DFT results

formula & space group & case & theory & remark & result & experiment \\
\hline
SnLiS₂ & R-3m & (10-10) surface plane, 8.7-Å-thick slab & DFT (PBEsol) & - & calculated direct band gap 0.475 eV & - \\
Si₁₁C & P3m1 & germanium dopant on a carbon site (Ge_C), 1 of 4 replaced & r2SCAN meta-GGA & - & substitutional energy -2.65 eV & - \\
BiGaCsH & P3m1 & (11-20) surface plane, 9.1-Å-thick slab & HSE06 hybrid DFT & - & calculated band gap E_g 1.71 eV & - \\
AlMn & P4/mmm & indium dopant on an aluminum site (In_Al), 1 of 16 replaced & DFT (PBEsol) & - & a-axis length 2.739 angstrom; lattice parameter c 3.456 angstrom; mean dopant–neighbour distance over the 12 closest atoms 2.696 angstrom; volume change per atom 1.783 % & - \\
TiInF₅ & Imm2 & - & DFT (PBEsol) & - & ΔH_f -2.90 eV/atom & - \\
GaIn₄P₃As₂ & Imm2 & (100) surface plane, 4.1-Å-thick slab & HSE06 hybrid DFT & - & calculated band gap E_g 2.38 eV & - \\
TiWSi₃C₅ & P3m1 & neutral silicon vacancy (V_Si) (site 3 of 3), cell size N_atoms = 40 & r2SCAN meta-GGA & - & average outward displacement of the defect's nearest neighbors 0.202 angstrom; displacement d_max of the most displaced host atom 0.265 angstrom & - \\
As2S5 & C2/c & - & HSE06+D3(BJ) & - & calculated largest eigenvalue gap in the neighborhood of the Fermi level 2.173 eV; calculated HOMO-LUMO gap 2.173 eV & As2S5 (amorphous): optical gap 2.2 eV (optical absorption edge) \\
AlInZr₂ & I-4m2 & (100) surface plane, 6.2-Å-thick slab & r2SCAN+D3(BJ)-ATM & - & DOS near E_F (about ±0.2 eV) 0.915 states/eV per atom & - \\
Sc6Se2S3 & C2/m & (010) surface, 11.0 Å film & r2SCAN+D3(BJ) & - & DOS near E_F (about ±0.2 eV) 0.659 states/eV per atom & - \\
Au₂Pt & I4/mmm & iron dopant on a platinum site (Fe_Pt), 1 of 9 replaced & DFT (PBEsol) & doubtful & DOS near E_F (about ±0.4 eV) 0.548 states/eV per atom; total magnetization of the cell 3.615 Bohr magnetons & - \\
MoW₂NbSe₈ & Cm & neutral selenium vacancy (V_Se) (site 7 of 8), 24 atoms per supercell, pure elements as reference & rVV10 & - & E_form 2.40 eV & - \\
CrLaS₃ & Pnma & - & r2SCAN meta-GGA & - & maximum local spin moment 2.892 Bohr magnetons & - \\
ScIr2NiB & P4/mmm & neutral Ni-on-Sc antisite, 30-atom cell, from the pure elements & DFT (PBEsol) & - & E_form 4.76 eV & - \\
AlMn₂Ti & Fm-3m & indium dopant on an aluminum site (In_Al), 1 of 8 replaced & r2SCAN meta-GGA & doubtful & DOS near E_F (about ±0.4 eV) 0.778 states/eV per atom; spin polarization P close to the Fermi level -28.91 %; total magnetization of the cell 37.02 Bohr magnetons; maximum local spin moment 3.263 Bohr magnetons & - \\
Y6In2CO & Fm-3m & neutral In-on-Y antisite, 30-atom cell & r2SCAN meta-GGA & - & average outward displacement of the defect's nearest neighbors 0.190 angstrom; displacement d_max of the most displaced host atom 0.413 angstrom & - \\
Al₃IrLa & I4mm & (100) surface plane, 10.7-Å-thick slab & DFT (PBEsol) & - & DOS near E_F (about ±0.2 eV) 0.718 states/eV per atom & - \\
Pu₄SbP₃ & Pm-3m & - & DFT (PBEsol) & - & ΔH_f -1.05 eV/atom & - \\
Ge5Si7 & Pmm2 & B substituting for Si (site 3 of 7), 1 in 28 & r2SCAN meta-GGA & - & calculated largest eigenvalue gap in the neighborhood of the Fermi level 0.541 eV; calculated HOMO-LUMO gap 0.000 eV & - \\
Cd₃Mg₃S₂Te₄ & P1 & phosphorus dopant on a sulfur site (P_S) (next to 2 Cd and 2 Mg), 1 of 6 replaced & r2SCAN+rVV10 & doubtful: it includes the strain energy of another functional's geometry & substitutional energy 2.67 eV & - \\
MnS2 & - & Fe substituting for Mn in a sheet, 8.33% Fe & r2SCAN meta-GGA & - & vacuum work function 6.01 eV & - \\
α-Rb₂Te & Pnma & - & r2SCAN+D3(BJ)-ATM & - & cell volume per atom 45.3 A^3/atom & - \\
Al₅Rh₄Ir & P4/mmm & (110) surface plane, 8.4-Å-thick slab & DFT (PBEsol) & - & calculated band gap E_g 0.00 eV & - \\
Al₅Co & I4/mcm & neutral cobalt antisite on the aluminum site (Co_Al) (9-fold site), cell size N_atoms = 24 & r2SCAN meta-GGA & - & average outward displacement of the defect's nearest neighbors -0.096 angstrom; displacement d_max of the most displaced host atom 0.399 angstrom & - \\
SiO₂ & C2/m & - & rigid-ion Morse (force field) & - & cell volume per atom 8.8 A^3/atom & SiO2 (P3221): volume 12.57 Å³/atom (diffraction) \\
AlIn₂PAs₂ & P3m1 & germanium dopant on an aluminum site (Ge_Al) (next to 1 As and 3 P), 1 of 8 replaced & r2SCAN+D3(BJ)-ATM & doubtful: the moment doesn't fit the electron count, so bands are partly filled on this k-mesh & calculated HOMO-LUMO gap 0.000 eV & - \\
Mo₂As₃ & P2₁/m & - & r2SCAN+rVV10 & - & DOS near E_F (about ±0.2 eV) 0.428 states/eV per atom & - \\
ZrTiMoPd & F-43m & (110) surface, 9.1 Å film & r2SCAN meta-GGA & - & vacuum work function 4.29 eV & - \\
Y₈NSe₃S₃ & R-3m & neutral sulfur vacancy (V_S), cell size N_atoms = 30 & DFT-LDA & - & DOS near E_F (about ±0.4 eV) 0.458 states/eV per atom & - \\
Sr3Cu2AgZn3 & P-62c & - & r2SCAN meta-GGA & - & DOS near E_F (about ±0.4 eV) 0.566 states/eV per atom & - \\
Ru₂Co₃Rh₃ & P2/m & - & BEEF-vdW & - & net magnetization 0.59 μB per atom & - \\
Ir₄Y₂Ge₃Si & P-4m2 & neutral iridium vacancy (V_Ir) (site 1 of 3), cell size N_atoms = 30 & DFT-LDA & - & DOS near E_F (about ±0.4 eV) 0.513 states/eV per atom & - \\